First-principles data

Q: What does DFT-PBEsol give for Ta2W3C2N3 (space group P3m1) ((0001) biaxial strain, ε = +1%)?
A: The atomic volume is 10.6 A^3/atom.

Q: What does DFT (LDA) give for Tl2SnTe3 (space group C2/m) ((001) biaxial strain, ε = +1.2%)?
A: The atomic volume is 33.6 A^3/atom.

Task: estimate the rigid-ion Morse (force field) result for ScAlO3 (space group R3c) (pressure: 2.5 GPa).
Answer: atomic volume 9.9 A^3/atom
Measurements on ScAlO3 (Pnma) at ambient pressure find a volume of 9.30 Å³/atom (diffraction).

Task: estimate the PET-OMat-S (machine-learned potential) result for BaGe (space group Cmcm) (ε_[001] = +1%, uniaxial).
Answer: atomic volume 34.3 A^3/atom
Measurements on unstrained BaGe (Cmcm) find a volume of 32.45 Å³/atom (diffraction).

Task: estimate the DFT-PBEsol result for La2ScInO6 (space group Fm-3m).
Answer: atomic volume 13.5 A^3/atom

Task: estimate the DFT-r2SCAN result for In2GaSb3 (space group Imm2) (-3% uniaxial strain along [010]).
Answer: atomic volume 32.5 A^3/atom

Task: estimate the RPBE result for zinc-blende InSb.
Answer: atomic volume 38.2 A^3/atom
In experiments on it, the volume is 34.12 Å³/atom (diffraction).

Task: estimate the DFT-PBEsol result for In2TeS (space group Fmmm) (at 4 GPa).
Answer: atomic volume 24.7 A^3/atom

Q: What does DFT-PBE give for B2 TiRu (space group Pm-3m) (-2.4% uniaxial strain along [110])?
A: The atomic volume is 14.5 A^3/atom.
Experiment gives unstrained TiRu (Pm-3m) a volume of 14.47 Å³/atom (diffraction).

Q: What does PET-OMAD-S (machine-learned potential) give for W2AuAl5 (space group P4/mmm) (pressure: 10 GPa)?
A: The atomic volume is 14.4 A^3/atom.

Q: What does PET-MAD-S 1.6 (machine-learned potential) give for Hf2TiGeO8 (space group P2) (ε_[001] = +0.75%, uniaxial)?
A: The atomic volume is 12.4 A^3/atom.

Task: estimate the DFT-PBE result for Cu2NiSn (space group F-43m).
Answer: atomic volume 14.0 A^3/atom
In the lab, Cu2NiSn (Fm-3m) shows a volume of 13.26 Å³/atom (diffraction).

Task: estimate the DFT-PBEsol result for La2PbHfO6 (space group R-3).
Answer: atomic volume 16.0 A^3/atom

Q: What does DFT-PBEsol give for TlIn (space group R-3m)?
A: The atomic volume is 26.6 A^3/atom.

Q: What does MACE-MPA-0 (machine-learned potential) give for MgZnO2 (space group R-3m)?
A: The atomic volume is 9.9 A^3/atom.

Q: What does DFT-PBEsol give for Pt3Fe3Co2 (space group P-4m2)?
A: The atomic volume is 12.7 A^3/atom.

Q: What does DFT-PBEsol give for ScAlN2 (space group Pna21)?
A: The atomic volume is 12.0 A^3/atom.

Q: What does PBE+D3(BJ) give for SrCa3Zn2N4 (space group Amm2)?
A: The atomic volume is 16.6 A^3/atom.

Task: estimate the DFT-PBEsol result for Na3AsSe4 (space group I-43m).
Answer: atomic volume 24.2 A^3/atom

Task: estimate the PET-OMat-S (machine-learned potential) result for In3SbAs2 (space group Imm2).
Answer: atomic volume 31.8 A^3/atom

Task: estimate the MEAM (force field) result for Co15Al4 (space group P4/mmm) ((001) biaxial strain, ε = -3%).
Answer: atomic volume 11.7 A^3/atom

Task: estimate the DFT-r2SCAN result for trirutile-type Li2TiF6.
Answer: atomic volume 10.5 A^3/atom
Measurements on it find a volume of 10.64 Å³/atom (diffraction).

Task: estimate the DFT (LDA) result for Sn3As4 (space group P63/m).
Answer: atomic volume 30.6 A^3/atom

Task: estimate the optB88-vdW result for WReS2Se2 (space group P-6m2) ((0001) biaxial strain, ε = +2.25%).
Answer: atomic volume 20.0 A^3/atom